Calculated properties

Crystal & Space group & Case & Method & Remark & Result & observed \\
\hline
PI5 & P4/nmm & - & r2SCAN+rVV10 & doubtful & electronic density of states near the Fermi level (within about 0.4 eV) 0.661 states/eV per atom & - \\
Ca$_2$ZnSb$_2$ & C2/m, No. 12 & -1% biaxial strain in the (010) plane & N12 & - & electronic density of states near the Fermi level (within about 0.2 eV) 0.223 states/eV per atom & - \\
MgZrNi$_2$ & P4$_2$/mmc, No. 131 & - & PET-OMat-S (machine-learned potential) & - & bulk modulus 97 GPa & - \\
BiInO$_3$ & Pcca, No. 54 & - & HSE & - & E$_{form}$ -1.36 eV/atom & - \\
TiSe2 & P63mc & -3% biaxial strain in the (0001) plane, other dimensions held & r2SCAN+D3(BJ) & - & calculated band gap E$_g$ 0.00 eV & unstrained TiSe2 (1T, normal state (1x1x1), P-3m1): band gap = 0.08 eV (300 K, ARPES) \\
GeSi$_4$ & I4$_1$/amd, No. 141 & - & PET-MAD-S 1.6 (machine-learned potential) & - & shear modulus (VRH average) 53.04 GPa; E$_{VRH}$ 131.4 GPa; C$_{11}$ 162.8 GPa; C$_{12}$ 31.74 GPa; C$_{13}$ 57.87 GPa; C$_{33}$ 135.0 GPa & Si0.8Ge0.2 (alloy, Fd-3m): Young's modulus = 141 GPa (polycrystal, n-type, spark plasma sintered, nanoindentation) \\
Ag$_2$CoSiTe$_4$ & I-42m, No. 121 & - & HSE & - & magnetic moment per atom 0.37 μ_B/atom & - \\
ZnNi$_5$ & Cmmm, No. 65 & - & r²SCAN & - & electronic density of states near the Fermi level (within about 0.2 eV) 0.951 states/eV per atom; spin polarization near the Fermi level -61.30 %; largest on-site spin moment 0.621 μB & - \\
Nb$_2$CSe$_2$ & R-3m, No. 166 & +2% biaxial strain in the (0001) plane & OFR2 & doubtful: the average over energy may be far from the value at the Fermi level itself, and can even change the other way & electronic density of states near the Fermi level (within about 0.2 eV) 0.259 states/eV per atom & - \\
BiSnPS$_6$ & R3, No. 146 & -1.5% biaxial strain in the (0001) plane & LDA & - & calculated band gap E$_g$ 0.60 eV & - \\
CrIn$_{12}$ & Im-3, No. 204 & - & GGA-PBEsol & not the ground state & magnetic moment per atom 0.27 μ_B/atom & - \\
Sc$_2$Ge$_2$O$_7$ & C2/m, No. 12 & at 9 GPa & r²SCAN & - & lattice constant a 6.500 angstrom; b-axis length 8.453 angstrom; c 4.848 angstrom; crystallographic density D$_x$ 4.418 g/cc; average nearest-neighbour interatomic distance 1.788 angstrom & - \\